{"compound": "LaAl₃Ge₂", "space_group": "P6₃/mmc", "system": "Cd at the Al position (Cd_Al) (7-fold site), 1 in 18", "method": "r2SCAN", "density of states within about 0.4 eV of the Fermi level [states/eV per atom]": 0.417}
{"compound": "MoCo3Ni4", "space_group": "I4/mmm", "system": "(100) surface, 8.7 Å film", "method": "r2SCAN", "density of states within about 0.2 eV of the Fermi level [states/eV per atom]": 0.921, "spin polarisation near the Fermi level [%]": -24.38, "largest spin moment on one atom [μB]": 2.163}
{"compound": "Ti₃W₂Zn", "space_group": "P4/mmm", "method": "r²SCAN+SOC", "remark": "doubtful: it includes the strain energy of another functional's geometry", "energy of formation [eV/atom]": 0.0}
{"compound": "La₉Co₂Sn₃", "space_group": "P3̄m1", "system": "neutral La vacancy (V_La) (14-fold site), 28-atom cell", "method": "r2SCAN", "density of states within about 0.4 eV of the Fermi level [states/eV per atom]": 0.830}
{"compound": "YbZn₂As₂(112̄0) surface", "space_group": "P3̄m1", "system": "4.1 Å film", "method": "r2SCAN", "electron affinity [eV]": 3.1}
{"compound": "Ag₃Al₅", "space_group": "P2/m", "system": "neutral Ag vacancy (V_Ag) (next to 6 Ag and 6 Al), 32-atom cell, Ag-rich", "method": "PET-OMAD-S (machine-learned potential)", "defect formation energy [eV]": 0.8}
{"compound": "SrCaSn(110) surface", "space_group": "F4̄3m", "system": "8.2 Å film", "method": "HSE06", "electron affinity [eV]": 3.0}
{"compound": "Ti₂Ir₃Sn₂(112̄0) surface", "space_group": "R3m", "system": "4.4 Å film", "method": "HSE06", "density of states within about 0.2 eV of the Fermi level [states/eV per atom]": 0.376}
{"compound": "Zr₈OsRu", "space_group": "P1̄", "method": "r2SCAN", "transverse speed of sound in a polycrystal [km/s]": 2.496, "elastic Debye temperature [K]": 302.2}
{"compound": "Mg₂ScTiRh₂Pt₂", "space_group": "P4̄2m", "method": "PET-OMAD-S (machine-learned potential)", "volume [Å³/atom]": 15}
{"compound": "V₄Cr", "space_group": "R3̄m", "method": "PBEsol", "elastic constant C33 [GPa]": 272.3, "elastic constant C44 [GPa]": 74.42, "Poisson's ratio (Hill average)": 0.412, "longitudinal speed of sound in a polycrystal [km/s]": 6.248, "transverse speed of sound in a polycrystal [km/s]": 2.417, "elastic Debye temperature [K]": 351.4}
{"compound": "PbSi₃", "space_group": "P4̄m2", "system": "Ga at the Pb position (Ga_Pb), 1 in 8", "method": "r2SCAN", "density of states within about 0.4 eV of the Fermi level [states/eV per atom]": 0.189}
{"compound": "BaPt₂Sb₂(110) surface", "space_group": "C2/m", "system": "14.3 Å film", "method": "vdW-DF2", "work function [eV]": 4.1}
{"compound": "Ga₂AlNP₂", "space_group": "I4̄m2", "method": "r2SCAN", "lattice constant a [Å]": 3.647, "lattice constant c [Å]": 15.37}
{"compound": "NbTi₂Si₃C₆", "space_group": "P3m1", "method": "HSE06", "density of states within about 0.4 eV of the Fermi level [states/eV per atom]": 0.202}
{"compound": "U₂Pd₂In(100) surface", "space_group": "P4/mbm", "system": "3.7 Å film", "method": "SOGGA", "net moment [μB/atom]": 1.0}
{"compound": "In3Al2P3Sb2", "space_group": "Cm", "system": "Ge substituting for P (site 3 of 3), 1 in 9", "method": "r²SCAN+D3(BJ)+SOC", "calculated widest gap near the Fermi level [eV]": 0.777, "calculated gap between filled and empty levels [eV]": 0.000}
{"compound": "Mg2MnNi3", "space_group": "P63/mmc", "method": "HSE06", "density of states within about 0.4 eV of the Fermi level [states/eV per atom]": 0.343, "spin polarisation near the Fermi level [%]": -22.08, "largest spin moment on one atom [μB]": 3.865}
{"compound": "TlInCdGeSe₄", "space_group": "I222", "method": "PBEsol", "highest zone-centre vibration of the computed cell [cm⁻¹]": 262.7}
{"compound": "Pb3Sn3Se2Te4", "space_group": "Cm", "system": "neutral Pb-on-Te antisite (site 2 of 4), 36-atom cell, from the pure elements", "method": "HSE06", "remark": "doubtful: it includes the strain energy of another functional's geometry", "defect formation energy [eV]": 2.2}
{"compound": "HfRuSi", "space_group": "Pnma", "method": "r2SCAN", "energy of formation [eV/atom]": -1.0}
{"compound": "BaAl₂Te₄", "space_group": "P4/nbm", "measured": "volume 34.77 Å³/atom (diffraction)", "method": "r2SCAN", "volume [Å³/atom]": 36}
{"compound": "Mg₅CuO₆", "space_group": "C2/m", "system": "Ag at the Cu position (Ag_Cu), 1 in 4", "method": "r²SCAN+rVV10", "substitution energy [eV]": 1.9}
{"compound": "Bi₂OS₂", "space_group": "C2/m", "system": "isolated sheet, 1 layer", "method": "r²SCAN+D3(BJ)", "electron affinity [eV]": 3.2}